Calculated properties

When Sn₂GeTe₃ in No. 164 (-1.2% uniaxial strain along [1-100]) is calculated with PBEsol, the atomic volume is 29 A^3/atom.
When the Ta-W-Ag compound Ta₃W₄Ag in No. 6 (-0.5% uniaxial strain along [010]) is calculated with PBE, the N(E) within ~0.2 eV of EF is 0.724 states/eV per atom, the strain energy per atom is 0.317 meV atom⁻¹ and the uniaxial stress σ (positive in tension) is -1.040 GPa.
We ran PBEsol on Mn6AgAlC2 in P4/mmm and found that its density ρ is 7.285 g/cm3, its average nearest-neighbor distance ⟨dNN⟩ is 2.058 Å, its lattice parameter a is 3.802 Å, its lattice parameter c is 7.703 Å and its avg. NN distance at the Ag site (12 neighbors) is 2.774 Å.
When the indium gallium aluminum phosphide InGa₃AlP₅ in No. 160 (+2.25% biaxial strain in the (0001) plane) is calculated with r2SCAN, the conduction-band effective mass is 0.19 m_0.
When the sodium yttrium fluoride NaYF₄ in No. 166 is calculated with LDA, the formation energy from the elements is -3.9 eV atom⁻¹. When NaYF4 (alloy, P-6) is measured, the formation enthalpy is -2311 kJ/mol (298 K, oxide melt solution calorimetry).
When phenacite-type Ge₃N₄ is calculated with PBE+rVV10L, the computed band-gap energy is 1.7 eV.
When an atomically thin sheet of niobium tungsten telluride NbWTe₄ (+1.5% uniaxial strain in its plane, at right angles to a shortest lattice vector) is calculated with PW91, the N(E) within ~0.2 eV of EF is 0.666 states/eV per atom.
When InGa2N3 in Cm (+1% biaxial strain in the (100) plane) is calculated with PBE, the conduction-band effective mass is 0.06 m_0.
When TaNbSb2 in Imm2 (+0.8% biaxial strain in the (100) plane) is calculated with PBEsol, the atomic volume is 21 A^3/atom.
We ran PET-OMat-S (machine-learned potential) on the Ta-Mn-Zn compound TaMnZn in No. 40 and found that its atomic volume is 14 A^3/atom.
When AgSbSeTe in No. 156 (+2% biaxial strain in the (0001) plane, other dimensions held) is calculated with HSE06@PBE (remark: doubtful: the step to a band edge, which was taken from another method's bands, may not hold here), the computed band-gap energy is 0.5 eV.
We ran GFN1-xTB (tight binding) on WMoS₃Se in No. 156 and found that its hole eff. mass (directional harmonic avg.) is 0.786 m_0.
We ran MACE-MPA-0+D3(BJ) (machine-learned potential) on the magnesium zinc oxide Mg₅Zn₂O₇ in No. 12 (+1.5% uniaxial strain along [010]) and found that its strain energy per atom is 1.384 meV atom⁻¹ and its uniaxial stress σ (positive in tension) is 3.043 GPa.
When ordered Cs₀.₅K₀.₅F in No. 123 (on the lattice of CsRbF2) is calculated with HSE06@PBE, the computed band-gap energy is 6.8 eV.
When the scandium indium aluminum nitride Sc₃InAlN₅ in No. 160 (+3% biaxial strain in the (0001) plane, other dimensions held) is calculated with PBEsol (remark: doubtful), the strain energy per atom is 30.08 meV atom⁻¹.
When the indium aluminum phosphide In₆AlP₇ in No. 119 (+1.5% biaxial strain in the (001) plane) is calculated with LDA, the hole eff. mass (directional harmonic avg.) is 0.163 m_0, the strain energy per atom is 3.134 meV atom⁻¹ and the direction-averaged in-plane stress σip (positive for tension) is 1.391 GPa.